Crystal & Symmetry & Case & Functional & Result & experiment \\
\hline
tetragonal K$_2$ZnGeTe$_4$ & I$\bar{4}$2m & - & r²SCAN+rVV10 shifted to the HSE06 gap & index of refraction at 589 nm for light polarized perpendicular to the c-axis 3.20; index of refraction for c-polarized light (589 nm) 3.71 & - \\
β-AgGaO$_2$ & - & - & r2SCAN & band-gap shift per unit pressure 1.0 meV/GPa; computed band-gap deformation potential dE_g/d ln V -0.11 eV; bulk modulus (K) 110 GPa & AgGaO2 (delafossite, R-3m): bulk modulus 172 GPa (powder, high-pressure X-ray diffraction) \\
hexagonal Zr$_2$VMn$_3$ & P6$_3$/mmc & - & r2SCAN & ε$_1$ at 633 nm 0.06; optical dielectric constant (imaginary part, 633 nm) 25 & - \\
C14H12ClIN2O4 & P-1 & - & r²SCAN+rVV10 & formation energy per atom -0.21 eV per atom & - \\
Ag3F8 & P21/c & - & r2SCAN & conduction-band effective mass 7.90 m_0 & - \\
trigonal Ba$_3$CeHf$_2$O$_9$ & P$\bar{3}$m1 & - & HSE06 & computed direct gap E$_g$^dir 4.30 eV; computed SOC-corrected band gap 4.23 eV; computed smallest direct gap including spin–orbit coupling (SOC) 4.23 eV & - \\
tetragonal LaAu$_2$Al$_4$Si & P4/nmm & - & r2SCAN & DOS at E$_F$ with SOC 0.19 per eV per atom & - \\
tetragonal La$_2$InSn$_8$ & P4/mmm & - & r2SCAN & width of the hyperbolic region 0.00 eV; average imaginary part of the interband relative permittivity (800–2500 nm) 66 & - \\
orthorhombic V$_2$Mn$_3$Ga$_3$ & Immm & - & r2SCAN & N(E$_F$) 0.32 per eV per atom & - \\
orthorhombic NaTlCa$_2$F$_8$ & Pmmm & - & r²SCAN shifted to the HSE06 gap & long-wavelength limit of the optical refractive index n$_∞$ 1.53; optical dielectric constant 2.33; refractive index n (λ = 589 nm) 1.54; optical birefringence (λ → ∞) 0.033; birefringence at 589 nm 0.035; Abbe no. 51 & - \\
La3Sn4Bi & I4/mcm & - & r2SCAN & N(E$_F$) 0.62 per eV per atom & - \\
tetragonal LaY$_3$Mg$_2$ & P4/mmm & - & r2SCAN & spontaneous magnetization 0.032 T; spin polarisation P(E$_F$) -17 % & - \\
monoclinic RhBiAs & P2$_1$/c & - & r2SCAN & rigidity modulus 64.4 GPa; tensile modulus 163 GPa; Poisson's ratio ν 0.26; density 10.2 g/cm^3; bulk modulus (K) 114 GPa; elastic anisotropy (universal index) 0.61 & - \\
orthorhombic MnPd$_4$Pt & Cmmm & - & r2SCAN & average volume per atom 14.9 Å³ per atom & - \\
triclinic CsLiNpBr$_5$ & P$\bar{1}$ & - & r²SCAN+rVV10 & absolute value of the spin moment μ$_S$ at the Np site (SOC included) 3.62 μB; total m$_s$ (with SOC) 3.88 μB per formula unit & - \\
triclinic Ni$_2$Ir$_2$Cu & P$\bar{1}$ & 193Ir Mössbauer spectroscopy & r2SCAN & mean IS (vs. metallic Ir) 0.68 mm/s & - \\